CdSSeZn in R3m (constrained to the HgZnSSe lattice) was studied in RPBE, where its theoretical lowest direct band-gap energy E_dir equals 1.254 eV. Experimentally, Cd0.5Zn0.5S0.5Se0.5 (wurtzite, P63mc) has a band gap of 2.45 eV (film, 300 K, optical transmission). Within HSE06@PBE, AlB3N4 in Imm2 (under an applied pressure of 4 GPa) is found to have a theoretical lowest direct band-gap energy E_dir of 3.833 eV. Within HSE06 hybrid DFT, Cd4SSe3 in Cm is found to have a theoretical lowest direct band-gap energy E_dir of 1.833 eV. Within HSE06 hybrid DFT, InScZnO4 in R3m (+3% uniaxial strain along [1-100], other dimensions held) is found to have a theoretical lowest direct band-gap energy E_dir of 3.335 eV. O2Ti in P3121 (+1% [11-20] uniaxial strain, lateral dimensions fixed) was studied in PBE0, where its theoretical lowest direct band-gap energy E_dir equals 5.866 eV. When unstrained O2Ti (anatase, I41/amd) is measured, the smallest direct gap is 3.5 eV. Within GW (G0W0@PBE), w-AlN (-4.5% biaxial strain in (11-20), no Poisson relaxation) is found to have a theoretical lowest direct band-gap energy E_dir of 6.419 eV. Measurements on unstrained AlN (P63mc) find a band gap of 5.9 eV. Within SCAN, BaSrTi2O6 in Pmm2 is found to have a theoretical lowest direct band-gap energy E_dir of 2.573 eV. In the lab, BaSrTi2O6 (alloy, Pm-3m) shows a smallest direct gap of 3.96 eV (film, optical transmittance). B5P4Sb in Imm2 was studied in DFT (PBE), where its theoretical lowest direct band-gap energy E_dir equals 0.564 eV.